At the DFT (LDA) level, Ga₅AlP₅As in No. 8 shows an a-axis lattice constant of 12.95 angstrom, a unit cell dimension b of 3.832 angstrom, a lattice parameter c of 10.90 angstrom, a D_calc of 4.133 g/cc, an average nearest-neighbor distance ⟨dNN⟩ of 2.297 angstrom and a lattice parameter β (conventional cell) of 116.0 degrees.
According to PBE+U, HgCo₅F₁₂ in No. 65 has an a-axis lattice constant of 6.839 angstrom, a unit cell dimension b of 6.896 angstrom and a lattice parameter c of 9.879 angstrom.
At the DFT-r2SCAN level, Pt₃IrSi₄ in No. 8 shows an a-axis lattice constant of 11.04 angstrom, a unit cell dimension b of 7.180 angstrom, a lattice parameter c of 5.989 angstrom, a D_calc of 12.46 g/cc, an average nearest-neighbor distance ⟨dNN⟩ of 2.409 angstrom and a lattice parameter β (conventional cell) of 90.02 degrees.
According to DFT-PBE, CoAg₂Cu in No. 160 (-1% [0001] uniaxial strain) has an a-axis lattice constant of 2.763 angstrom, a lattice parameter c of 26.73 angstrom, a D_calc of 9.535 g/cc, an average nearest-neighbor distance ⟨dNN⟩ of 2.629 angstrom, a minimum first-shell coordination distance d_min of Cu of 2.510 angstrom and a distance from Cu to its farthest first-shell neighbor of 2.763 angstrom.
At the DFT-PBEsol level, a 2D sheet of HfZrS₄ shows an a-axis lattice constant of 3.613 angstrom, a unit cell dimension b of 6.254 angstrom, an average nearest-neighbor distance ⟨dNN⟩ of 2.530 angstrom, a thickness excluding van der Waals radii of 2.899 angstrom, a minimum first-shell coordination distance d_min of Hf of 2.525 angstrom and a distance from Hf to its farthest first-shell neighbor of 2.530 angstrom.
At the DFT-PBEsol level, CaMg₂Sb₂ in No. 164 ((0001)-plane biaxial strain: -1.5%) shows an a-axis lattice constant of 4.573 angstrom, a lattice parameter c of 7.538 angstrom, a D_calc of 4.041 g/cc, an average nearest-neighbor distance ⟨dNN⟩ of 2.893 angstrom, a minimum first-shell coordination distance d_min of Mg of 2.814 angstrom and a distance from Mg to its farthest first-shell neighbor of 2.919 angstrom. Measurements on unstrained CaMg2Sb2 (Al2CaSi2 type, P-3m1) find a density of 3.95 g/cm³ (direct density measurement). Measurements on unstrained CaMg2Sb2 (P-3m1) find a = 4.649, c = 7.561 Å (polycrystal, powder X-ray diffraction).
According to DFT-r2SCAN, CdZn₉ in No. 38 (at a pressure of 7.5 GPa) has an a-axis lattice constant of 4.364 angstrom, a unit cell dimension b of 2.709 angstrom, a lattice parameter c of 23.55 angstrom, a D_calc of 8.359 g/cc, an average nearest-neighbor distance ⟨dNN⟩ of 2.646 angstrom and a minimum first-shell coordination distance d_min of Cd of 2.709 angstrom.
According to DFT-PBEsol, MgZnNF in No. 187 has an a-axis lattice constant of 3.510 angstrom, a lattice parameter c of 4.460 angstrom, a D_calc of 4.282 g/cc, an average nearest-neighbor distance ⟨dNN⟩ of 2.027 angstrom, a minimum first-shell coordination distance d_min of Zn of 2.027 angstrom and a distance from Zn to its farthest first-shell neighbor of 2.230 angstrom.
According to PBE+D3(BJ), Bi₂Sb₂SeTe₅ in No. 160 ((0001)-plane biaxial strain: -1.5%) has an a-axis lattice constant of 4.221 angstrom, a lattice parameter c of 60.56 angstrom, a D_calc of 7.349 g/cc, an average nearest-neighbor distance ⟨dNN⟩ of 3.026 angstrom, a minimum first-shell coordination distance d_min of Se of 3.001 angstrom and a distance from Se to its farthest first-shell neighbor of 3.064 angstrom.
At the PBE+U level, Eu₂SmAl₁₁ in No. 71 shows an a-axis lattice constant of 4.431 angstrom, a unit cell dimension b of 10.09 angstrom and a lattice parameter c of 12.92 angstrom.
According to DFT-PBE, In₂AsSb in No. 115 (at a pressure of 1.5 GPa) has an a-axis lattice constant of 4.488 angstrom, a lattice parameter c of 6.342 angstrom, a D_calc of 5.543 g/cc, an average nearest-neighbor distance ⟨dNN⟩ of 2.718 angstrom, a minimum first-shell coordination distance d_min of As of 2.688 angstrom and a distance from As to its farthest first-shell neighbor of 2.688 angstrom.
According to DFT-PBE, a 2D sheet of TaNb₂Se₆ has an a-axis lattice constant of 3.493 angstrom, a unit cell dimension b of 18.19 angstrom, an average nearest-neighbor distance ⟨dNN⟩ of 2.587 angstrom and a thickness excluding van der Waals radii of 3.472 angstrom.
According to DFT-PBEsol, TaSiC2 in P3m1 (-2.4% biaxial strain in the (0001) plane) has an a-axis lattice constant of 3.117 angstrom, a lattice parameter c of 16.70 angstrom, a D_calc of 8.265 g/cc, an average nearest-neighbor distance ⟨dNN⟩ of 1.941 angstrom, a minimum first-shell coordination distance d_min of C of 1.876 angstrom and a distance from C to its farthest first-shell neighbor of 2.146 angstrom.
At the DFT-r2SCAN level, Ge₂Si in No. 156 (+1% [11-20] uniaxial strain) shows an a-axis lattice constant of 3.937 angstrom, a lattice parameter c of 19.49 angstrom, a D_calc of 4.374 g/cc, an average nearest-neighbor distance ⟨dNN⟩ of 2.412 angstrom, a minimum first-shell coordination distance d_min of Si of 2.391 angstrom and a distance from Si to its farthest first-shell neighbor of 2.419 angstrom.
According to DFT-PBE, CdZnTe₂ in No. 156 ((0001)-plane biaxial strain: +1.5%) has an a-axis lattice constant of 4.576 angstrom, a lattice parameter c of 7.393 angstrom, a D_calc of 5.362 g/cc, an average nearest-neighbor distance ⟨dNN⟩ of 2.742 angstrom, a minimum first-shell coordination distance d_min of Te of 2.684 angstrom and a distance from Te to its farthest first-shell neighbor of 2.862 angstrom.
At the PBE+D3(BJ) level, Sn3S2Se4 in R3 (at 2 GPa) shows an a-axis lattice constant of 6.503 angstrom, a lattice parameter c of 17.15 angstrom, a D_calc of 5.838 g/cc, an average nearest-neighbor distance ⟨dNN⟩ of 2.641 angstrom, a minimum first-shell coordination distance d_min of S of 2.597 angstrom and a distance from S to its farthest first-shell neighbor of 2.602 angstrom.
According to DFT-PBEsol, Sr₃GaNbO₇ in No. 107 has an a-axis lattice constant of 3.924 angstrom, a lattice parameter c of 20.92 angstrom, a D_calc of 5.543 g/cc, an average nearest-neighbor distance ⟨dNN⟩ of 2.086 angstrom, a minimum first-shell coordination distance d_min of Ga of 1.933 angstrom and a distance from Ga to its farthest first-shell neighbor of 1.974 angstrom.
At the DFT-r2SCAN level, Nb₅N₆ in No. 193 ((11-20)-plane biaxial strain: -1%) shows an a-axis lattice constant of 5.179 angstrom, a lattice parameter c of 10.30 angstrom, a D_calc of 7.551 g/cc, an average nearest-neighbor distance ⟨dNN⟩ of 2.133 angstrom, a minimum first-shell coordination distance d_min of Nb of 2.116 angstrom and a distance from Nb to its farthest first-shell neighbor of 2.195 angstrom. As measured, unstrained Nb5N6 (P63/mcm) has a = 5.193, c = 10.38 Å (diffraction).
At the DFT-PBE level, CsPbClBr₂ in No. 123 (at a pressure of 1 GPa) shows an a-axis lattice constant of 5.927 angstrom, a lattice parameter c of 5.618 angstrom, a D_calc of 4.504 g/cc, an average nearest-neighbor distance ⟨dNN⟩ of 3.126 angstrom, a minimum first-shell coordination distance d_min of Pb of 2.809 angstrom and a distance from Pb to its farthest first-shell neighbor of 2.964 angstrom.
At the DFT-PBE level, Cu3AuBr4 in I4/mmm shows an a-axis lattice constant of 5.483 angstrom, a lattice parameter c of 11.39 angstrom, a D_calc of 6.860 g/cc and an average nearest-neighbor distance ⟨dNN⟩ of 2.677 angstrom.
According to rev-vdW-DF2, 3R-MoTe₂ has an a-axis lattice constant of 3.540 angstrom, a lattice parameter c of 21.13 angstrom, a D_calc of 7.628 g/cc and an average nearest-neighbor distance ⟨dNN⟩ of 2.731 angstrom. Measurements on MoTe2 (P63/mmc) find a density of 7.7 g/cm³.
According to PBE+D3(BJ), Bi₂Sb₄Se₂Te₇ in No. 12 (+0.8% [010] uniaxial strain) has an a-axis lattice constant of 22.05 angstrom, a unit cell dimension b of 4.277 angstrom, a lattice parameter c of 10.13 angstrom, a D_calc of 7.005 g/cc, an average nearest-neighbor distance ⟨dNN⟩ of 3.006 angstrom and a minimum first-shell coordination distance d_min of Sb of 2.967 angstrom.
According to DFT-PBEsol, Zr₆NiZn in No. 200 (-0.8% [111] uniaxial strain) has an a-axis lattice constant of 5.373 angstrom, a D_calc of 7.188 g/cc, an average nearest-neighbor distance ⟨dNN⟩ of 2.732 angstrom, a minimum first-shell coordination distance d_min of Zn of 3.002 angstrom, a distance from Zn to its farthest first-shell neighbor of 3.023 angstrom and an average Poisson strain of 0.399 %.
According to DFT-PBEsol, LaYO₃ in No. 156 (+3% [11-20] uniaxial strain) has an a-axis lattice constant of 3.753 angstrom, a lattice parameter c of 5.894 angstrom, a D_calc of 6.223 g/cc, an average nearest-neighbor distance ⟨dNN⟩ of 2.292 angstrom, a minimum first-shell coordination distance d_min of La of 2.326 angstrom and a distance from La to its farthest first-shell neighbor of 2.620 angstrom.